{"compound": "HgPbSTe", "space_group": "No. 156", "method": "PBE", "ΔEf [eV atom⁻¹]": -0.2}
{"compound": "Al", "expt.": "C44 = 28 GPa (fcc, single crystal, 298 K)", "method": "PBEsol", "C44 [GPa]": 39.72}
{"compound": "Al2Ti5C3 MAX phase", "system": "(0001) biaxial strain, ε∥ = +3%, ε⊥ = 0", "method": "PET-MAD-S 1.6 (machine-learned potential)", "strain energy [meV/atom]": 27.45, "average in-plane normal stress (+ tensile, − compressive) [GPa]": 10.62}
{"compound": "MnCr3Ag4O8", "space_group": "No. 12", "method": "PBE+U", "largest local spin magnetic moment μ_spin [Bohr magnetons]": 3.930}
{"compound": "W2MoReS8", "space_group": "P-6m2", "method": "r2SCAN", "DOS near EF (about ±0.4 eV) [states/eV per atom]": 0.241}
{"compound": "AlB7N8", "space_group": "No. 44", "method": "GFN1-xTB (tight binding)", "remark": "doubtful: it relaxed to a cell whose proportions differ from the given one's by over 8%", "calculated band gap Eg [eV]": 0.2}
{"compound": "AgAu2Co", "space_group": "No. 12", "system": "+0.8% strain applied along the [100] axis", "method": "EAM (force field)", "average volume per atom [Å³/atom]": 16}
{"compound": "CaCl2", "space_group": "No. 225", "expt.": "CaCl2 (deformed rutile, Pnnm): static permittivity = 10.5", "method": "PW91", "static relative permittivity": 11}
{"compound": "LiNbO2", "space_group": "P63/mmc", "method": "PBEsol", "lowest Γ-point phonon frequency excluding acoustic modes (imaginary reported as negative) [cm^-1]": 70.48, "relative permittivity εr (electronic contribution, averaged over directions)": 8.538, "mean long-wavelength refractive index": 2.922}
{"compound": "ordered ScIn0.5Ga0.5O3", "space_group": "No. 146", "system": "-1.5% strain applied along the [1-100] axis", "method": "HSE03", "calculated minimum direct energy gap [eV]": 4.723}
{"compound": "TaTiO4", "space_group": "No. 166", "method": "PBEsol", "a [Å]": 3.518, "cell parameter along the c axis [Å]": 16.45, "crystallographic density Dx [g cm⁻³]": 8.273, "mean nearest-neighbour (NN) spacing [Å]": 2.076}
{"compound": "Sc2YN3", "space_group": "No. 71", "method": "r2SCAN", "lowest Γ-point phonon frequency excluding acoustic modes (imaginary reported as negative) [cm^-1]": 161.9}
{"compound": "Sn3SeTe2", "space_group": "P-3m1", "system": "at 4 GPa", "method": "PBEsol", "lowest Γ-point phonon frequency excluding acoustic modes (imaginary reported as negative) [cm^-1]": 69.62}
{"compound": "Ga5P3As2", "space_group": "R3m", "system": "-0.5% uniaxial strain along [0001]", "method": "PBEsol", "average volume per atom [Å³/atom]": 21}
{"compound": "ZrAl2Ba3O8", "space_group": "No. 8", "method": "PBE+U", "average electron effective mass [m_0]": 0.56}
{"compound": "MgGeO2", "space_group": "No. 99", "method": "rev-vdW-DF2", "average electron effective mass [m_0]": 0.57}
{"compound": "Ti3CN2", "space_group": "No. 71", "system": "-2.4% isotropic strain within the (001) plane", "method": "PBE", "longest Ti bond length in the first coordination shell [Å]": 2.151, "ε⊥ (normal to the (001) plane) [%]": 1.370}
{"compound": "HfZrBr3Cl3", "space_group": "P31m", "system": "at 1 GPa", "method": "PBE+D3(BJ)", "average volume per atom [Å³/atom]": 27}
{"compound": "ordered HgS0.2Se0.8", "space_group": "No. 160", "system": "+1% strain applied along the [0001] axis", "method": "r2SCAN", "average volume per atom [Å³/atom]": 29}
{"compound": "WSiO4", "space_group": "I41md", "method": "PBEsol", "average volume per atom [Å³/atom]": 9}
{"compound": "HfTiCN", "space_group": "No. 123", "method": "PBE", "average volume per atom [Å³/atom]": 11}
{"compound": "β-GaNaO2", "expt.": "density = 3.91 g/cm³ (β-NaFeO2 type), a = 5.498, b = 7.206, c = 5.298 Å (diffraction, on the paper's own axes)", "method": "PBE", "crystallographic density Dx [g cm⁻³]": 3.767, "mean nearest-neighbour (NN) spacing [Å]": 1.981, "a [Å]": 5.623, "lattice parameter b [Å]": 7.245, "cell parameter along the c axis [Å]": 5.397, "mean Na-site bond distance (CN = 4) [Å]": 2.339}
{"compound": "Cs2K2Co2O5", "space_group": "P21/c", "method": "PBE+U", "ΔEf [eV atom⁻¹]": -1.5}
{"compound": "MoGeSi", "space_group": "No. 65", "system": "+2.4% strain applied along the [001] axis", "method": "PBE", "longest Si bond length in the first coordination shell [Å]": 2.755, "average transverse strain [%]": -0.309}
{"compound": "KBiRu2O6", "space_group": "Imm2", "system": "-4.5% uniaxial strain along [001]", "method": "PBEsol", "DOS near EF (about ±0.2 eV) [states/eV per atom]": 0.568, "electron spin polarization in an energy window around EF [%]": -10.37, "largest local spin magnetic moment μ_spin [Bohr magnetons]": 1.079, "strain energy [meV/atom]": 11.45, "uniaxial normal stress (compression negative) [GPa]": -6.644}
{"compound": "Sc3Ga2N5", "space_group": "C2/m", "system": "-1.5% biaxial strain in the (001) plane", "method": "PBEsol", "remark": "doubtful", "average electron effective mass [m_0]": 0.41}
{"compound": "LuCs3Br6", "space_group": "No. 225", "system": "1 GPa", "method": "r2SCAN", "a [Å]": 11.97, "crystallographic density Dx [g cm⁻³]": 4.078, "mean nearest-neighbour (NN) spacing [Å]": 3.070, "minimum first-shell coordination distance d_min of Lu [Å]": 2.706, "longest Lu bond length in the first coordination shell [Å]": 2.706, "volumetric strain [%]": -5.940}
{"compound": "SrTi2PbO6", "space_group": "P4/mmm", "system": "at 2 GPa", "method": "PET-MAD-S 1.6 (machine-learned potential)", "average volume per atom [Å³/atom]": 12}
{"compound": "ordered AgSe0.5S0.5", "space_group": "No. 166", "method": "PBEsol", "DOS near EF (about ±0.2 eV) [states/eV per atom]": 0.494, "avg. Fermi velocity vF [10⁵ m/s]": 7.214}
{"compound": "WS2", "system": "2D sheet, biaxially strained in plane by +3%", "method": "PET-OMAD-S (machine-learned potential)", "remark": "without LO-TO splitting", "highest Γ-point phonon frequency [cm^-1]": 416}
{"compound": "VHfO4", "space_group": "No. 119", "method": "r2SCAN", "DOS near EF (about ±0.2 eV) [states/eV per atom]": 0.560, "electron spin polarization in an energy window around EF [%]": 100, "largest local spin magnetic moment μ_spin [Bohr magnetons]": 1.078}
{"compound": "AlB3P4", "space_group": "No. 215", "method": "PBEsol", "remark": "doubtful", "relative permittivity εr (electronic contribution, averaged over directions)": 10.11}